Calculated properties

1. Sc₂Sr₃O₅S (P4/mmm): M08-HX calculated band gap 6.90 eV
2. GaCsSe₂ (C2/c): DFT-HSE06 calculated band gap 3.51 eV
3. GaInZn₃O₆ (R3m): HSEsol calculated band gap 2.70 eV [experimental value: GaInZn3O6 (amorphous): optical gap 2.95 eV (298 K, nominal target composition, film Zn content differs, Tauc plot)]
4. lead hafnium oxide (PbHfO₃) (R3m), -2.25% biaxial strain in the (0001) plane, other dimensions held: DFT (LDA) calculated band gap 2.74 eV [experimental value: unstrained PbHfO3 (perovskite, Pbam): band gap 3.4 eV (optical measurement)]
5. Sc₂Bi₂SrO₇ (R32): DFT-HSE06 calculated band gap 4.64 eV
6. Hg₈SeTe₇ (P3m1): r²SCAN0 calculated band gap 0.51 eV
7. CdMg₃O₄ (Pmmm): DD-r²SCANH calculated band gap 4.65 eV
8. InBP₂ (R3m), +1.2% uniaxial strain along [1-100]: DFT-HSE06 calculated band gap 0.59 eV
9. SrClBr (R-3m), -0.5% biaxial strain in the (11-20) plane: DFT-r2SCAN calculated band gap 5.31 eV
10. Na₄H₄TeS₃ (P1): DFT-HSE06 calculated band gap 1.68 eV
11. SnRh₆Mo (P4/mmm), on the lattice of MoRh6Ga: DFT-PBEsol calculated band gap 0.00 eV
12. Zn₂CdCa₂Te₅ (I-4m2): DFT-PBEsol calculated band gap 1.21 eV
13. Zn₂HgBeS₄ (R3m), -1.5% uniaxial strain along [1-100]: DFT (LDA) calculated band gap 0.79 eV
14. Al₃GaAs₄ (R3m): DFT-PBEsol calculated band gap 1.17 eV [experimental value: Ga0.25Al0.75As (alloy, F-43m): band gap 2.0 eV (300 K, indirect, Schottky barrier photoresponse)]
15. SnCdNaRbCl₆ (R3): DFT-HSE06 calculated band gap 3.35 eV
16. Ba4Ge2SeS7 (P1): DFT-r2SCAN calculated band gap 2.66 eV
17. BaZn (Pm-3m): HISS calculated band gap 0.00 eV
18. gamma-TiCu (P4/nmm), -1.2% biaxial strain in the (100) plane: optB88-vdW calculated band gap 0.00 eV
19. PbFrF₃ (Pm-3m): DFT-HSE06 calculated band gap 3.88 eV
20. WRb₂OCl₅ (I4mm): AM05 calculated band gap 0.00 eV
21. ZnPdPtZr (I-4m2): DFT-HSE06 calculated band gap 0.00 eV
22. LaPbS₂F (P4/nmm), on the lattice of BaLaS2F: DFT-HSE06 calculated band gap 1.11 eV
23. LiNbO3-type zinc metagermanate: DFT-HSE06 calculated band gap 3.71 eV
24. 15R-ZnS (R3m), +0.8% biaxial strain in the (0001) plane: AM05+U calculated band gap 2.65 eV [experimental value: unstrained ZnS (phase not stated): band gap 3.54 eV (298 K)]